Simulation summary

HSE06 gives Mn2Fe2CoNi3 in Fmmm (remark: doubtful: the cells may differ in a second way, such as a distortion that only some of them made, so their differences needn't come from the stated change) a net moment of 0.25 μB per atom.
MVS gives KLiIrCl6 in P312 a net moment of 0.11 μB per atom.
PBEsol gives InO₄Ru in P2₁/c, No. 14 (biaxially strained by +3% in the (001) plane, cell otherwise fixed) a net moment of 0.18 μB per atom.
LDA gives CoNiSn in F4̄3m, No. 216 (remark: not the ground state) a net moment of 0.44 μB per atom.
PBEsol+SOC gives FeSe in P6₃/mmc, No. 194 (remark: not the ground state) a net moment of 1.17 μB per atom.
r2SCAN gives DyLi₂Pb in Fm3̄m, No. 225 (at the lattice parameters of DyPd₂Pb) a net moment of 1.13 μB per atom.
LDA predicts that Cr₂MnO₈ in P3̄, No. 147 (120° spin-spiral state) has a net moment of 0.00 μB per atom.
HSE06 predicts that CrB-type BMn (biaxially strained by +3% in the (001) plane, cell otherwise fixed) has a net moment of 1.35 μB per atom. In experiments on unstrained BMn (Cmcm), the saturation moment per atom is 0.77 μB (10 K, vibrating-sample magnetometry).
BEEF-vdW predicts that Ge₃V₅ in P6₃/mcm, No. 193 (biaxial ε∥ = +3%, (0001) plane) has a net moment of 0.25 μB per atom.
PBEsol gives FePd₂Zr in I4/mmm, No. 139 a net moment of 0.59 μB per atom.
PBEsol predicts that Ag₂CoCu in P4/mmm, No. 123 (at the lattice parameters of CoPt₂Cu) has a net moment of 0.40 μB per atom.
r²SCAN+rVV10 gives NbNi4 in R-3m a net moment of 0.52 μB per atom.